At the DFT-PBE level, ordered Ru2Ge0.5Sn0.5 (space group P-6m2) shows a density of states within about 0.2 eV of the Fermi energy of 1.377 states/eV per atom, a spin polarization ratio near the Fermi energy of -32.75 % and a largest atomic spin magnetic moment of 0.597 μB.

According to PET-OMat-S+D3(BJ) (machine-learned potential), Ga2SbAs (space group P3m1) (P3m1 order with 12% unlike pairs) has a V/N of 25.9 Å³/atom.

At the DFT-PBEsol level, Bi2AgCoY2 (space group R3m) (under biaxial strain of +2% in the (0001) plane, other dimensions fixed) (remark: doubtful: the gap is so narrow that the bands may be crossed or inverted) shows a calculated lowest direct bandgap of 0.095 eV.

According to DFT (r2SCAN), YAuTe2 (space group P3m1) has a calculated band gap E_g of 0.36 eV.

At the Stillinger-Weber (force field) level, Hg2Cd4SeS5 (space group P3m1) (+3% equibiaxial strain in (11-20)) shows a V/N of 26.4 Å³/atom.

According to PBE0, cubic perovskite barium titanate has a calculated band gap E_g of 3.86 eV. Experimentally, it has a band gap of 3.41 eV (thermal gap from high-temperature equilibrium conductivity (above 600 C), conductivity minimum vs PO2).

At the DFT-PBE level, Ni2HfSi2 (space group I4/mmm) (+1% equibiaxial strain in (001)) shows a density of states within about 0.2 eV of the Fermi energy of 0.501 states/eV per atom.

At the RPBE level, SnBi (space group Cmce) (-0.75% uniaxial strain along [010]) shows a V/N of 31.9 Å³/atom.

At the vdW-DF level, NiCu3 (space group Cmme) shows a V/N of 12.3 Å³/atom.

At the DFT-PBEsol level, Cr2SeTe (space group Pmn21) (+2.4% uniaxial strain along [100]) shows a V/N of 19.4 Å³/atom.

According to DFT (r2SCAN), BaPbSn2O6 (space group P4/mmm) has a D_calc of 8.118 g/cm³, a mean nearest-neighbor separation of 2.219 Å, a lattice parameter a of 4.109 Å, a unit-cell edge length c of 8.211 Å and a Sn-site bond length averaged over the 6 nearest neighbours of 2.054 Å.

At the DFT-PBE level, InSc2YN4 (space group R3m) shows a V/N of 12.7 Å³/atom.

According to DFT (r2SCAN), Zr3SnGe4 (space group P-43m) has a ΔE_f of 0.20 eV/atom.

According to DFT (r2SCAN), PbZrBa2O6 (space group Fm-3m) (-0.75% equibiaxial strain in (111)) has a ΔE vs. the undeformed cell of 1.650 meV atom⁻¹ and an average in-plane normal stress (+ tensile, − compressive) of -2.062 GPa.

At the HSE06@PBE level, orthorhombic barium metaplumbate (remark: doubtful: the step to a band edge, which was taken from another method's bands, may not hold here) shows a calculated lowest direct bandgap of 0.497 eV.

According to WC, rutile FeF2 (space group P42/mnm) (+2% uniaxial strain along [100]) has a V/N of 12.0 Å³/atom. Experimentally, unstrained FeF2 (P42/mnm) has a volume of 12.17 Å³/atom (diffraction).